Calculated properties

Within GFN1-xTB (tight binding), orthorhombic SnSi3C2Ge2 in Cmm2 (at 5 GPa) is found to have a volume of 15.7 Å³ per atom.

As measured, Mg3As2 (cubic, Ia-3) has a band gap of 2.6 eV. β-Mg3As2 in P-3m1 was studied in PBEsol, where its computed band gap equals 0.85 eV.

In2Cd in I4/mmm (on the lattice of Hg2Cd) was studied in PBEsol (remark: doubtful), where its mean distance to the nearest neighbour equals 2.903 Å.

rhombohedral Fe3SbO7 in R3m was studied in CHGNet 0.3.0 (machine-learned potential), where its bulk modulus equals 87 GPa.

monoclinic Cu2NiSn in Pm (+1.5% shear strain between [001] and [010]) was studied in rSCAN, where its density of states within about 0.2 eV of the Fermi level equals 0.434 states/eV per atom, its energy relative to the unstrained cell equals 0.471 meV/atom and its shear stress equals 0.740 GPa.

Measurements on SnBi4Te7 (P-3m1) find a = 4.404 Å (trigonal). trigonal SnBi4Te7 in P-3m1 was studied in rev-vdW-DF2, where its lattice constant a equals 4.438 Å, its lattice constant c equals 24.14 Å, its density equals 7.454 g/cm³, its mean distance to the nearest neighbour equals 3.125 Å, its shortest distance from Bi to its first shell of neighbours equals 3.087 Å and its longest distance from Bi to its first shell of neighbours equals 3.281 Å.

In the lab, unstrained FeF3 (R-3c) shows a density of 3.52 g/cm³ (293 K). Within PBEsol, FeF3 in Pm-3m (+1.6% biaxial strain in the (001) plane) is found to have a density of 3.166 g/cm³, a mean distance to the nearest neighbour of 1.942 Å, a shortest distance from Fe to its first shell of neighbours of 1.923 Å, a longest distance from Fe to its first shell of neighbours of 1.961 Å and a strain normal to the (001) plane of -0.379 %.

As measured, Ga3AlN4 (alloy, P63mc) has a band gap of 3.95 eV (film, 106 nm, 300 K, spectroscopic ellipsometry). Within HSE06@PBE, monoclinic Ga3AlN4 in Pm (-3% biaxial strain in the (001) plane, other dimensions held) is found to have a computed band gap of 4.20 eV.

Within r2SCAN, La3YO6 in Pm is found to have an electron effective mass of 1.29 electron masses.

Within PBEsol, hexagonal AgCdN in P-6m2 is found to have a formation energy of 0.56 eV per atom.

trigonal CoPt2Ni in P3m1 was studied in PET-OMat-S (machine-learned potential), where its shear modulus (Hill average) equals 69.38 GPa, its Young's modulus (Hill average) equals 187.8 GPa, its elastic constant C11 equals 364.1 GPa, its elastic constant C12 equals 161.2 GPa, its elastic constant C13 equals 141.5 GPa and its elastic constant C33 equals 317.1 GPa.

Within MACE-MPA-0 (machine-learned potential), monoclinic ZrPtNi2Si4 in Pm is found to have a lowest optical phonon at the zone centre (negative if imaginary) of 83.21 cm⁻¹.

tetragonal Sn2SSe in P4/nmm was studied in r2SCAN, where its computed band gap equals 0.81 eV.

tetragonal BiNb2Ge2Sb in P4mm (+1.6% biaxial strain in the (100) plane, other dimensions held) was studied in LDA, where its density of states within about 0.2 eV of the Fermi level equals 0.306 states/eV per atom.

rhombohedral SnSb2Se2Te2 in R3m was studied in rev-vdW-DF2, where its volume equals 29.8 Å³ per atom.

Within PBE, WMn in Pm-3m (remark: doubtful) is found to have a density of 14.74 g/cm³, a mean distance to the nearest neighbour of 2.595 Å, a lattice constant a of 2.996 Å and a shortest distance from W to another atom of 2.595 Å.

SnGe4Si in Imm2 (-1% biaxial strain in the (001) plane) was studied in PBEsol, where its longest distance from Si to its first shell of neighbours equals 2.557 Å and its strain normal to the (001) plane equals 0.823 %.

hexagonal GeSiO4 in P63 (at 12 GPa) was studied in PBE, where its hole mass (harmonic mean over directions) equals 1.925 m_e.

Within GFN1-xTB (tight binding), Mo4S5Se3 in P3m1 (remark: doubtful: it relaxed to a cell whose proportions differ from the given one's by over 8%) is found to have a computed smallest direct gap of 0.410 eV.

Within PBEsol, FeCoPdNi in Pmmm (-3% uniaxial strain along [010]) is found to have a lattice constant a of 3.628 Å, a lattice constant b of 3.479 Å, a lattice constant c of 3.720 Å, a density of 9.899 g/cm³, a mean distance to the nearest neighbour of 2.513 Å and a shortest distance from Pd to its first shell of neighbours of 2.513 Å.

Within revTPSS, tetragonal TlAl2CAs in P4mm (+1% biaxial strain in the (001) plane) is found to have a computed band gap of 0.00 eV.

Within AM05, tetragonal ScH2F in P4/mmm is found to have a lowest optical phonon at the zone centre (negative if imaginary) of -334.6 cm⁻¹.

Within PBEsol, TiVO4 in Pnc2 (-3.6% biaxial strain in the (100) plane) is found to have a volume of 9.5 Å³ per atom.

cubic Mg4SnSiO8 in F-43m (+3% biaxial strain in the (001) plane, other dimensions held) was studied in PBE+D3(BJ), where its electron effective mass equals 0.30 electron masses.

Within PBE+D3(BJ), Ca3La3Sn2 in Pmmm (-4.5% biaxial strain in the (001) plane) is found to have a density of states within about 0.2 eV of the Fermi level of 0.991 states/eV per atom.

A two-dimensional (2D) nanosheet of CdSiCl6 was studied in PBE, where its lowest optical phonon at the zone centre (negative if imaginary) equals 51.53 cm⁻¹.

Within PBEsol, a two-dimensional (2D) nanosheet of B2PN (+1.6% uniaxial strain along a shortest lattice vector, other dimensions held) is found to have a computed band gap of 1.85 eV.

Within PBEsol, tetragonal BaPd2As2 in P4/mmm is found to have a volume of 21.0 Å³ per atom.

Within PET-OMat-S (machine-learned potential), InAlSb2 in R3m (+2.25% shear strain between [11-20] and [0001]) (remark: without LO-TO splitting) is found to have a highest zone-center phonon of 295 cm⁻¹.

fluorite-type CoSi2 in Fm-3m (-1.5% biaxial strain in the (111) plane) was studied in LDA, where its lowest optical phonon at the zone centre (negative if imaginary) equals 349.8 cm⁻¹.

In the lab, unstrained HoB2 (P6/mmm) shows a saturation moment per atom of 3.003 μB (single crystal, 2 K, SQUID magnetization at 5 T along the easy axis). AlB2-type HoB2 (+1% biaxial strain in the (0001) plane) was studied in WC, where its magnetic moment equals 1.27 μB per atom.

In the lab, Mg (P63/mmc) shows a shear modulus of 16.5 GPa (hcp), a Young's modulus of 44 GPa (hcp, 293 K), a C11 of 59.7 GPa (hexagonal, single crystal, 293 K, ultrasonic) and a C12 of 25.61 GPa (hcp, single crystal, 300 K). hcp Mg in P63/mmc was studied in vdW-DF2, where its density of states within about 0.2 eV of the Fermi level equals 0.384 states/eV per atom, its mean Fermi velocity equals 10.37 10⁵ m/s, its shear modulus (Hill average) equals 19.25 GPa, its Young's modulus (Hill average) equals 48.81 GPa, its elastic constant C11 equals 59.79 GPa and its elastic constant C12 equals 23.79 GPa.